Calculated properties

formula; symmetry; method; bulk modulus B [GPa]; experiment
zinc(II) oxide; F-43m; PET-OMAD-S (machine-learned potential); 143; ZnO (wurtzite, P63mc): bulk modulus 139 GPa (low-temperature limit)
molybdenum phosphide; P-6m2; PBEsol; 238; bulk modulus 213 GPa (WC-type hexagonal, powder, 300 K, high-pressure synchrotron XRD)
CsRbBr2; P4/mmm; PBE; 11; -
Nb2ZrTiN4; P4mm; PBEsol; 302; -
SnSi5; I-4m2; LDA; 84; -
Ta3NbP4; C2; PBEsol; 216; -
TiMoN; I-4m2; PET-OMAD-S (machine-learned potential); 221; -
IrRhAg2; P3m1; PET-OMat-S (machine-learned potential); 158; -
Na3Li; Fm-3m; PBE; 10; -
NiCu2Al; F-43m; PBEsol; 169; -
ZrRuNiSi2; I-4m2; PET-OMAD-S (machine-learned potential); 181; -
InBN2; P-4m2; PBEsol; 219; -